Simulation summary

Within DFT (r2SCAN), YScCd (I4mm) is found to have a crystallographic density D_x of 5.274 g/cm^3, a mean nearest-neighbour (NN) spacing of 3.111 Å, an a of 3.520 Å, a unit-cell parameter c of 12.52 Å and an average nearest-neighbor distance at the 12-coordinate Cd site of 3.273 Å.

Within DFT (r2SCAN), BaSrAl3GaO8 (P3) is found to have a crystallographic density D_x of 4.325 g/cm^3, a mean nearest-neighbour (NN) spacing of 1.901 Å, an a of 5.297 Å, a unit-cell parameter c of 7.957 Å, an average distance between Al and its 4 nearest neighbours of 1.760 Å and an average distance between Ga and its 4 nearest neighbours of 1.836 Å.

Experiment gives CuAg (amorphous) a density of 9.75 g/cm³ (metallic glass). Within DFT (r2SCAN), CuAg (Fd-3m) is found to have a crystallographic density D_x of 9.768 g/cm^3, a mean nearest-neighbour (NN) spacing of 2.741 Å, an a of 7.754 Å and an average nearest-neighbor distance at the 12-coordinate Cu site of 2.741 Å.

Within hybrid DFT (HSE06), InGa3O6 (Cm) is found to have a crystallographic density D_x of 6.107 g/cm^3, a mean nearest-neighbour (NN) spacing of 1.882 Å, an a of 12.61 Å, a b of 3.132 Å, a unit-cell parameter c of 5.934 Å and a conventional unit cell angle β of 103.0 °.

Within HSE06+D3, Bi4S4Br2ICl (Fmm2) is found to have a crystallographic density D_x of 5.461 g/cm^3, a mean nearest-neighbour (NN) spacing of 2.824 Å, an a of 8.251 Å, a b of 11.04 Å, a unit-cell parameter c of 17.18 Å and an average distance between I and its 2 nearest neighbours of 3.070 Å.

Within DFT (r2SCAN), Nb3Ag2 (I4/mmm) is found to have a crystallographic density D_x of 9.286 g/cm^3, a mean nearest-neighbour (NN) spacing of 2.811 Å, an a of 3.374 Å, a unit-cell parameter c of 15.53 Å and an average nearest-neighbor distance at the 14-coordinate Ag site of 3.042 Å.

Within rVV10, C2I4S2 (P2_1/c) is found to have a crystallographic density D_x of 4.102 g/cm^3, a mean nearest-neighbour (NN) spacing of 2.034 Å, an a of 6.428 Å, a b of 6.558 Å, a unit-cell parameter c of 11.47 Å and a conventional unit cell angle β of 94.13 °.

TiSnO4 (I41md) was studied in DFT (r2SCAN), where its crystallographic density D_x equals 5.662 g/cm^3, its mean nearest-neighbour (NN) spacing equals 1.970 Å, its a equals 6.617 Å, its unit-cell parameter c equals 6.177 Å, its average distance between Ti and its 6 nearest neighbours equals 1.976 Å and its average distance between Sn and its 6 nearest neighbours equals 2.054 Å.

Experimentally, FeSnF6 (R-3) has a = 5.27, c = 14.063 Å (diffraction). Within DFT (r2SCAN), FeSnF6 (R-3) is found to have a crystallographic density D_x of 4.359 g/cm^3, a mean nearest-neighbour (NN) spacing of 1.992 Å, a unit-cell parameter c of 14.08 Å and an average nearest-neighbor distance at the 6-coordinate Fe site of 2.047 Å.

MgCd2S3 (Immm) was studied in hybrid DFT (HSE06), where its crystallographic density D_x equals 4.911 g/cm^3, its mean nearest-neighbour (NN) spacing equals 2.660 Å, its a equals 3.800 Å, its b equals 5.379 Å, its unit-cell parameter c equals 11.42 Å and its average nearest-neighbor distance at the 6-coordinate Cd site equals 2.711 Å.

Within DFT (r2SCAN), MgAlGaO4 (Imma) is found to have a crystallographic density D_x of 4.551 g/cm^3, a mean nearest-neighbour (NN) spacing of 1.891 Å, an a of 5.724 Å, a b of 5.784 Å, a unit-cell parameter c of 8.156 Å and an average nearest-neighbor distance at the 6-coordinate Al site of 1.929 Å.

MnNi2Al3 (P4/mmm) was studied in DFT-PBEsol, where its crystallographic density D_x equals 5.837 g/cm^3, its mean nearest-neighbour (NN) spacing equals 2.487 Å, its a equals 2.802 Å, its unit-cell parameter c equals 9.179 Å and its average nearest-neighbor distance at the 8-coordinate Ni site equals 2.474 Å.

Within DFT (r2SCAN), Mg2LaPd2 (I4/mmm) is found to have a crystallographic density D_x of 6.187 g/cm^3, a mean nearest-neighbour (NN) spacing of 2.817 Å, an a of 4.166 Å, a unit-cell parameter c of 12.38 Å and an average nearest-neighbor distance at the 5-coordinate Pd site of 2.713 Å.

Within DFT (r2SCAN), Pb2ZrTaO6 (R3m) is found to have a crystallographic density D_x of 9.317 g/cm^3, a mean nearest-neighbour (NN) spacing of 2.145 Å, an a of 5.817 Å, a unit-cell parameter c of 14.28 Å and an average nearest-neighbor distance at the 6-coordinate Ta site of 2.008 Å.

In3GaS4Te2 (Cm) was studied in DFT (r2SCAN), where its crystallographic density D_x equals 4.319 g/cm^3, its mean nearest-neighbour (NN) spacing equals 2.452 Å, its a equals 12.85 Å, its b equals 7.612 Å, its unit-cell parameter c equals 7.430 Å and its conventional unit cell angle β equals 122.4 °.

Within DFT (r2SCAN), BaCaW2S8 (I-4) is found to have a crystallographic density D_x of 4.162 g/cm^3, a mean nearest-neighbour (NN) spacing of 2.346 Å, an a of 6.365 Å, a unit-cell parameter c of 15.79 Å, an average distance between Ba and its 8 nearest neighbours of 3.233 Å and an average distance between Ca and its 8 nearest neighbours of 3.094 Å.

GeTiO4 (Pmmm) was studied in DFT (r2SCAN), where its crystallographic density D_x equals 5.164 g/cm^3, its mean nearest-neighbour (NN) spacing equals 1.908 Å, its a equals 2.902 Å, its b equals 6.392 Å, its unit-cell parameter c equals 6.396 Å and its average nearest-neighbor distance at the 6-coordinate Ti site equals 1.940 Å.

ScKSe2 (R3m) was studied in hybrid DFT (HSE06), where its crystallographic density D_x equals 3.498 g/cm^3, its mean nearest-neighbour (NN) spacing equals 2.825 Å, its a equals 4.002 Å, its unit-cell parameter c equals 24.84 Å and its average nearest-neighbor distance at the 4-coordinate K site equals 3.177 Å.

CdCl3 (C2) was studied in DFT-PBEsol, where its crystallographic density D_x equals 2.822 g/cm^3, its mean nearest-neighbour (NN) spacing equals 2.392 Å, its a equals 11.81 Å, its b equals 6.112 Å, its unit-cell parameter c equals 8.659 Å and its conventional unit cell angle β equals 124.5 °.

Lu4S4TeSe (C2/m) was studied in hybrid DFT (HSE06), where its crystallographic density D_x equals 6.292 g/cm^3, its mean nearest-neighbour (NN) spacing equals 2.706 Å, its a equals 6.636 Å, its b equals 12.85 Å, its unit-cell parameter c equals 6.637 Å and its conventional unit cell angle β equals 105.3 °.

ScInCO (P63mc) was studied in DFT (r2SCAN), where its crystallographic density D_x equals 5.586 g/cm^3, its mean nearest-neighbour (NN) spacing equals 2.181 Å, its a equals 3.421 Å, its unit-cell parameter c equals 11.02 Å and its average nearest-neighbor distance at the 4-coordinate In site equals 2.206 Å.

Measurements on Ag2O (cubic, Pn-3m) find a density of 7.22 g/cm³ (298 K). Ag2O (Fm-3m) was studied in DFT (r2SCAN), where its crystallographic density D_x equals 8.302 g/cm^3, its mean nearest-neighbour (NN) spacing equals 2.469 Å, its a equals 5.702 Å and its average nearest-neighbor distance at the 4-coordinate Ag site equals 2.469 Å.

Within DFT (r2SCAN), Sr2CaPd3Si6 (C2/m) is found to have a crystallographic density D_x of 4.798 g/cm^3, a mean nearest-neighbour (NN) spacing of 2.636 Å, an a of 7.095 Å, a b of 12.38 Å, a unit-cell parameter c of 6.040 Å and a conventional unit cell angle β of 113.4 °.

Within DFT (r2SCAN), Be5Pt (F-43m) (under biaxial strain of -3.6% in the (001) plane) is found to have a crystallographic density D_x of 8.015 g/cm^3, a mean nearest-neighbour (NN) spacing of 2.144 Å, a d_min(Be–first shell) of 2.018 Å, a longest Be–neighbour distance in the first coordination sphere of 2.529 Å and a lattice strain Δd/d_0 of the (001) planes of 0.990 %.

Within hybrid DFT (HSE06), Ag2B2Te3Se (C2) is found to have a crystallographic density D_x of 6.368 g/cm^3, a mean nearest-neighbour (NN) spacing of 2.313 Å, an a of 11.42 Å, a b of 6.135 Å, a unit-cell parameter c of 5.950 Å and a conventional unit cell angle β of 119.0 °.

Within hybrid DFT (HSE06), YAgSeS (Cm) is found to have a crystallographic density D_x of 5.127 g/cm^3, a mean nearest-neighbour (NN) spacing of 2.635 Å, an a of 15.49 Å, a b of 4.101 Å, a unit-cell parameter c of 7.101 Å and a conventional unit cell angle β of 117.8 °.

CdHg4S4Se (R3m) was studied in DFT (r2SCAN), where its crystallographic density D_x equals 7.006 g/cm^3, its mean nearest-neighbour (NN) spacing equals 2.572 Å, its a equals 4.224 Å, its unit-cell parameter c equals 51.64 Å and its average nearest-neighbor distance at the 4-coordinate Hg site equals 2.581 Å.

Within DFT (r2SCAN), Na2ThPbSeS3 (Pm) is found to have a crystallographic density D_x of 5.299 g/cm^3, a mean nearest-neighbour (NN) spacing of 2.862 Å, an a of 7.104 Å, a b of 4.217 Å, a unit-cell parameter c of 7.344 Å and a conventional unit cell angle β of 109.8 °.

Mo2PtRh (Pmm2) was studied in DFT (r2SCAN), where its crystallographic density D_x equals 13.76 g/cm^3, its mean nearest-neighbour (NN) spacing equals 2.725 Å, its a equals 2.728 Å, its b equals 4.439 Å, its unit-cell parameter c equals 4.884 Å and its average nearest-neighbor distance at the 12-coordinate Rh site equals 2.755 Å.

HgHfF6 (R-3) was studied in DFT-PBEsol, where its crystallographic density D_x equals 5.537 g/cm^3 and its mean nearest-neighbour (NN) spacing equals 2.036 Å.

BeCdGe2Bi4 (I-4) was studied in DFT (r2SCAN), where its crystallographic density D_x equals 7.288 g/cm^3, its mean nearest-neighbour (NN) spacing equals 2.649 Å, its a equals 6.307 Å, its unit-cell parameter c equals 12.63 Å and its average nearest-neighbor distance at the 4-coordinate Bi site equals 2.736 Å.

MgBePN3 (Cm) was studied in DFT (r2SCAN), where its crystallographic density D_x equals 3.119 g/cm^3, its mean nearest-neighbour (NN) spacing equals 1.696 Å, its a equals 5.265 Å, its b equals 9.112 Å, its unit-cell parameter c equals 4.721 Å and its conventional unit cell angle β equals 91.63 °.